{"formula": "silicon-III", "case": "+1% equibiaxial strain in (110)", "xc": "SCC-DFTB (tight binding)", "calculated band-gap energy [eV]": 0.00, "experiment": "unstrained Si (Ia-3): band gap 0.03 eV (far-infrared transmission)"}